## cubic perovskite lead zirconium oxide
GGA-PBEsol results
CBM effective mass: 0.27 m₀

## TiMoRh$_{3}$Co$_{3}$ in #99, (001) in-plane biaxial strain of +1.6%, no out-of-plane cell relaxation
GGA-PBE results
density of states within about 0.2 eV of the Fermi energy: 0.873 states/eV per atom

## GaAlO3 in Cm
GGA-PBE results
remark: doubtful: it includes the strain energy of another functional's geometry
enthalpy of formation: -2.38 eV/atom

## gallium bismuthide in #166
WC results
remark: doubtful: it includes the strain energy of another functional's geometry
ΔE relative to the CsCl-type structure: 48.96 meV per atom

## B11 ZrAg
rev-vdW-DF2 results
density of states within about 0.2 eV of the Fermi energy: 0.571 states/eV per atom
average electron speed at the Fermi level: 4.723 10⁵ m/s

## Cu$_{2}$SnTe$_{3}$ in #9
r²SCAN results
calculated density: 6.057 g/cm^3
average nearest-neighbor distance: 2.607 angstrom
unit-cell edge length a: 7.500 angstrom
length of lattice vector b: 12.97 angstrom
c: 7.517 angstrom
cell angle beta (conventional cell): 109.5 °
experimental value: Cu2SnTe3 (cubic, F-43m): density = 6.29 g/cm³ (calculated from X-ray cell)

## gamma-germanium(IV) nitride
GGA-PBEsol results
unit-cell edge length a: 8.230 angstrom
calculated density: 6.529 g/cm^3
average nearest-neighbor distance: 1.924 angstrom
experimental value: a = 8.213 Å (powder, X-ray diffraction), density = 6.57 g/cm³ (γ, spinel)

## CoNiSi$_{2}$ in #31
DFT-LDA results
density of states within about 0.2 eV of the Fermi energy: 0.313 states/eV per atom

## GeBiGaSe$_{4}$ in #119, at a pressure of 4 GPa
GGA-PBE results
volume per atom: 23.7 Å³/atom

## SnOS in #129
r²SCAN results
volume per atom: 16.2 Å³/atom

## InGaN$_{2}$ in #156
PET-OMat-S (machine-learned potential) results
remark: without LO-TO splitting
highest phonon wavenumber at q = 0 (without LO–TO splitting): 621 cm⁻¹

## molybdenum(IV) sulfide, nanosheet, in-plane ε$_{xx}$ = ε$_{yy}$ = +2.4%
GGA-PBEsol results
CBM effective mass: 0.39 m₀

## rocksalt barium monoxide, at a pressure of 4 GPa
GGA-PBEsol results
harmonic mean of the directional hole effective masses: 0.913 m₀

## platinum, at a pressure of 10 GPa
LDA+SOC results
density of states within about 0.2 eV of the Fermi energy: 1.563 states/eV per atom
average electron speed at the Fermi level: 4.122 10⁵ m/s

## cubic CsO$_{4}$Cl in #216, +2.4% equibiaxial strain in (001)
PW91 results
lowest Γ-point phonon frequency excluding acoustic modes (imaginary reported as negative): 36.46 cm⁻¹

## Ba$_{2}$ScTaO$_{6}$ in #25, uniaxial strain ε = -3% along [100]
rSCAN results
calculated band gap: 2.12 eV
experimental value: unstrained Ba2ScTaO6 (Fm-3m): band gap = 4.66 eV (powder, diffuse reflectance)

## Li$_{2}$ClI in #166, -1.2% equibiaxial strain in (10$\bar{1}$0)
DFT-LDA results
volume per atom: 19.7 Å³/atom

## TiS2 in P-3m1
PBE+D3(BJ) results
lowest Γ-point phonon frequency excluding acoustic modes (imaginary reported as negative): 167.3 cm⁻¹

## MgPbO2, sheet, +3% biaxial strain in its plane
PBE+D3 results
remark: doubtful
electron affinity χ: 1.73 eV

## Li$_{2}$Pd$_{3}$SSe$_{8}$ in #166
MACE-MPA-0 (machine-learned potential) results
remark: without LO-TO splitting
highest phonon wavenumber at q = 0 (without LO–TO splitting): 329 cm⁻¹

## Mo$_{4}$SSe$_{5}$Te$_{2}$ in #156, P3m1 ordering, 12% unlike pairs
PBE+D3(BJ) results
enthalpy of formation: -0.59 eV/atom

## ReSTe in P63mc
PBE+D3(BJ) results
C$_{33}$: 69.44 GPa
C$_{44}$: 21.47 GPa
VRH Poisson's ratio: 0.256

## TaNbCo$_{4}$ in #187, -1% equibiaxial strain in (0001)
GGA-PBEsol results
perpendicular strain ε$_{⊥}$ along the (0001) normal: 0.784 %

## TaVN$_{2}$ in #123, at a pressure of 2.5 GPa
GGA-PBE results
volume per atom: 9.9 Å³/atom

## SiSn in #119, at a pressure of 1.5 GPa
GGA-PBEsol results
unit-cell edge length a: 5.269 angstrom
c: 2.967 angstrom
calculated density: 5.917 g/cm^3
average nearest-neighbor distance: 2.737 angstrom
shortest bond length from Sn to its first coordination sphere: 2.737 angstrom
largest Sn–ligand distance in the first coordination shell: 2.967 angstrom

## KLiTa$_{2}$O$_{6}$ in #146, at a pressure of 1.5 GPa
HSE06@PBE results
calculated band gap: 4.51 eV

## anduoite (ruthenium diarsenide), uniaxial strain ε = +1.5% along [010]
r²SCAN results
lowest Γ-point phonon frequency excluding acoustic modes (imaginary reported as negative): 133.7 cm⁻¹

## PdSe in P63mc
GGA-PBE results
density of states within about 0.2 eV of the Fermi energy: 0.922 states/eV per atom
average electron speed at the Fermi level: 3.959 10⁵ m/s
ΔE relative to P42/m: 225.5 meV per atom

## HfNbSiGe in #25, constrained to the TiNbSiGe lattice
GGA-PBE results
density of states within about 0.2 eV of the Fermi energy: 0.455 states/eV per atom

## TaCu in P4/nmm
GGA-PBE results
enthalpy of formation: 0.14 eV/atom

## W$_{4}$MoN$_{5}$ in #187, -1% equibiaxial strain in (0001)
GGA-PBE results
volume per atom: 10.1 Å³/atom

## Ga$_{2}$TeS in #166
MACE-MPA-0 (machine-learned potential) results
G$_{VRH}$: 21.79 GPa
polycrystalline Young's modulus (Hill): 58.54 GPa
C$_{11}$: 89.42 GPa
C$_{12}$: 52.10 GPa
C$_{13}$: 47.83 GPa
C$_{33}$: 85.06 GPa